DFT results

Compound & Symmetry & Case & measured & Functional & Remark & Maximum zone-center phonon frequency (no LO-TO splitting) [cm⁻¹] \\
\hline
SrCO₃ & R3m, No. 160 & +2% axial strain in the [11̄00] direction & unstrained SrCO3 (Pnma): highest zone-centre phonon = 1546 cm⁻¹ (298 K, Raman spectroscopy) & DFT (r2SCAN) & without LO-TO splitting & 1440 \\
CdLa₃O & Pm3̄m, No. 221 & +2% axial strain in the [110] direction & - & DFT (r2SCAN) & without LO-TO splitting & 339 \\